Calculated properties

Cu4FeSi2S7 (space group C2) by LDA (remark: not the ground state) -> maximum local spin moment 3.014 μ_B
Cr1 In2 S2 Se2 (space group Imma, No. 74), spins ferromagnetic by LDA -> magnetization M 0.49 μ_B/atom
Nb2Sn3Te10 (space group P-3m1) by r2SCAN+rVV10 -> D_calc 6.596 g/cm3, average distance from each atom to its closest neighbor 2.892 angstrom, unit-cell parameter a 3.960 angstrom, Nb-site bond length averaged over the 6 nearest neighbours 2.854 angstrom
Pt1 Se8 Sn2 Zr1 (space group P2/m, No. 10), at 4 GPa by HSE06+D3 -> distance from selenium to the furthest atom in its first coordination sphere 2.680 angstrom, ΔV/V_0 -11.31 %
hexagonal mercuric oxide by r2SCAN+D3(BJ) -> m_h* (harmonic average over directions) 1.559 m0
La4 Pt1 S2 Se1 (space group Imma, No. 74), Imma order with 62% unlike pairs by PET-MAD-S 1.6 (machine-learned potential) -> B_0 74 GPa
In2 Lu1 Ni1 (space group Cmcm, No. 63) by PBEsol+DMFT -> theoretical band gap 0.00 eV
Ba2SnTeS6 (space group Pmn21) by PBEsol -> mean atomic volume 25.6 Å^3/atom
C1 Si1 Ti3 (space group Pm-3m, No. 221) by OFR2 -> ΔH_f -0.64 eV/atom
C16H10HgN4S4 (space group C2, No. 5) by r2SCAN+D3(BJ) -> theoretical E_g^dir 2.433 eV
Li2 Pt3 Ti1 (space group Cmmm, No. 65) by r2SCAN+SOC -> mean atomic volume 13.8 Å^3/atom
Bi1 H1 In1 Tl1 (space group P3m1, No. 156) by r2SCAN+rVV10 -> effective mass of electrons 0.17 m0
silver aluminate (space group Pna21, No. 33), +1.5% uniaxial strain along [010] by PBEsol -> theoretical band gap 0.71 eV [observed: unstrained AgAlO2 (Pna21): band gap 2.8 eV (powder)]
Nb2 Pd1 S6 (space group C2/m, No. 12) by r²SCAN -> theoretical band gap 0.00 eV
In2 Ti5 (space group C2/m, No. 12) by r²SCAN -> mean atomic volume 18.2 Å^3/atom
hcp indium by PBEsol (remark: doubtful) -> mean atomic volume 25.8 Å^3/atom [observed: In (I4/mmm): volume 26.02 Å³/atom (diffraction)]
Bi1 Rh1 Se1 (space group P213, No. 198), at 3 GPa by WC -> theoretical E_g^dir 0.712 eV
AuCu2Mg (space group I-4m2) by r2SCAN+SOC -> electronic density of states near the Fermi level (within about 0.2 eV) 0.294 states/eV per atom, mean Fermi velocity ⟨v_F⟩ 10.81 10⁵ m/s
Be1 Pb4 S3 Se2 (space group I4/mmm, No. 139) by r²SCAN -> mean atomic volume 26.8 Å^3/atom
CdGaBiTe (space group R3m) by HSE06 -> theoretical band gap 0.00 eV
Re3Si2Te6 (space group P-31c) by r²SCAN -> D_calc 9.019 g/cm3, average distance from each atom to its closest neighbor 2.636 angstrom, unit-cell parameter a 7.413 angstrom, c lattice constant 10.68 angstrom, Re-site bond length averaged over the 6 nearest neighbours 2.722 angstrom
Al2 Pt1 Sc6 (space group P-62m, No. 189) by LAK (remark: doubtful: it includes the strain energy of another functional's geometry) -> ΔH_f -0.56 eV/atom
Mo8 Ta1 (space group I4/mmm, No. 139), at 1.5 GPa by PBEsol (remark: doubtful: the k-mesh, or the interpolation on it, may be too coarse) -> electronic density of states near the Fermi level (within about 0.2 eV) 0.553 states/eV per atom
rhombohedral double perovskite Ba2BiTaO6 by HSE06+BSE -> median ħω of optical transitions 6.090 eV
TiSn2PtS8 (space group Cm) by r2SCAN+rVV10 (remark: doubtful: the gap is so narrow that the bands may be crossed or inverted) -> theoretical band gap 0.11 eV
Br2 Ga1 I1 (space group P63/mmc, No. 194) by HSE06 -> theoretical band gap 1.77 eV
PdCu (space group Pmmn) by MACE-MPA-0 (machine-learned potential) -> B_0 148 GPa
Cu1 Mg1 Ru1 Zn1 (space group Pmmm, No. 47), +3.6% biaxial strain in the (001) plane, other dimensions held by LDA -> electronic density of states near the Fermi level (within about 0.2 eV) 0.480 states/eV per atom, mean Fermi velocity ⟨v_F⟩ 3.949 10⁵ m/s, strain energy 34.84 meV/atom, mean in-plane normal stress in the tension-positive convention 10.78 GPa
Co1 Fe2 Mn1 Ni1 (space group P4mm, No. 99) by PET-OMat-S (machine-learned potential) -> mean atomic volume 11.2 Å^3/atom
Ge6 S1 Se1 Te4 (space group Cm, No. 8) by PBEsol -> ΔH_f -0.03 eV/atom
Fe1 Nb6 Ru1 (space group Pm-3, No. 200) by PBEsol -> mean atomic volume 16.2 Å^3/atom
LaTiAgN (space group Cmcm) by SevenNet-l3i5 (machine-learned potential) -> mean atomic volume 18.6 Å^3/atom